Computed values

Within MACE-MPA-0 (machine-learned potential), Cu2MgGeS2Se2 (C2) is found to have a lowest zone-center optical phonon frequency (negative if imaginary) of 66.57 cm-1.
Within HSE06 hybrid DFT, LaF3 (P63/mmc) (+1% uniaxial strain along [0001]) is found to have an energy at which optical absorption first reaches 10 per micrometre of 9.934 eV, a reflectance at 589 nm of 5.511 %, an optical constant n at 589 nm of 1.614, an imaginary refractive index (589 nm) of 0.000, an optical constant n at 193 nm of 1.712 and an imaginary refractive index (193 nm) of 0.000. As measured, unstrained LaF3 (P-3c1) has a refractive index of 1.6 (single crystal, at 550 nm, birefringent).
YZnSb (P6_3/mmc, no. 194) was studied in r2SCAN+SOC, where its average volume per atom equals 23 Å³ per atom.
Li2TiF6 (P42/mnm) was studied in GGA-PBEsol, where its average volume per atom equals 11 Å³ per atom. Experimentally, Li2TiF6 (P42/mnm) has a volume of 10.64 Å³/atom (diffraction).
Within SCAN+rVV10, TaRu (P4/nmm, no. 129) is found to have an average volume per atom of 16 Å³ per atom. As measured, TaRu (P4/mmm) has a volume of 15.96 Å³/atom (diffraction).
Ta2Mo2CN3 (P3m1, no. 156) (-1% uniaxial deformation along [0001]) was studied in r2SCAN meta-GGA, where its average DOS within approximately ±0.2 eV of the Fermi level equals 0.303 states/eV per atom, its E_strain equals 2.375 meV atom⁻¹ and its applied uniaxial stress (σ > 0 for tension) equals -7.037 GPa.
Os3Pd4 (C2/m) was studied in r2SCAN meta-GGA, where its average volume per atom equals 14 Å³ per atom.
Within HSE06+BSE, Sr2Bi2O7 (C2/m) is found to have an Eb^exc of the direct-exciton ground state of 1.052 eV, a lowest bright exciton energy of 1.828 eV and an energy at which optical absorption first reaches 10 per micrometre of 1.845 eV.